La2CoSn4 intermetallic (P-1), spin-unpolarized | r²SCAN | average volume per atom 26.1 Å³ per atom
cesium thallium chloride CsTl4Cl5 (Cmcm) | PBE | theoretical density 5.24 g/cm³ | signed distance to the hull of all other phases (positive above) 22 meV/atom | cohesion energy 2.81 eV/atom
rubidium lutetium gold oxide RbLu2AuO4 (P-3m1) | HSE06 | total magnetic moment per atom 0.00 Bohr magnetons per atom
CuGe4P3 (Amm2) | PBE | average volume per atom 20.7 Å³ per atom
ReNiAl2 intermetallic (I4/mmm) | r²SCAN | K_0 198 GPa
cesium iron fluoride CsFeF5 (P4/mmm) | r²SCAN+U | total magnetic moment per atom 0.00 Bohr magnetons per atom
calcium molybdenum oxide Ca3MoO6 (R-3) | r²SCANh | theoretical smallest direct band-gap energy E_g,dir 3.84 eV | theoretical density 3.78 g/cm³
PbBiO2I (I4mm) | r²SCAN+rVV10 | theoretical energy gap 2.12 eV [experiment: PbBiO2I (alloy, I4/mmm): band gap 2.39 eV (optical absorption edge)]
AgInS2 (I-4m2) | PBE | average volume per atom 42.9 Å³ per atom [experiment: AgInS2 (R-3m): volume 19.76 Å³/atom (diffraction)]
chromium titanium vanadium nitride CrTiV3N5 (Imm2) | PBE | heat of formation -1.11 eV/atom
gallium aluminum oxide Ga3Al5O12 (R3), gap: HSE06, wavelength: 589, thickness: 500 | an independent-particle absorption spectrum (r²SCAN, shifted to HSE06's gap) | theoretical blueshift of the optical absorption onset from the electronic band gap 0.11 eV | spread in the absorption edge across light polarizations 0.01 eV | α(589 nm) 0.00 per μm | theoretical maximum solar cell efficiency for a film 500 nm thick 0.0 % | Abbe value 72.6
Sn5N2Se10 (I-4) | r²SCAN | heat of formation -0.32 eV/atom
copper vanadium oxide CuVO3 (Im-3) | r²SCAN | maximum local moment m_max 0.53 μ_B | spontaneous magnetization 0.00 T | absolute spin polarisation at the Fermi level 100 %
Mg3H(BH4)5 (Cc) | a fit to the RPA's screening (on r²SCAN's bands) | screening wave vector 1.20 Å⁻¹
thoreaulite (SnTa2O6), gap: G0W0, wavelength: 589, thickness: 500 | G0W0@r²SCAN | theoretical G0W0 band gap to which the spectrum is shifted 3.71 eV
gold beryllium nitride AuBe2N (I-42d) | r²SCAN | total magnetic moment per atom 0.00 Bohr magnetons per atom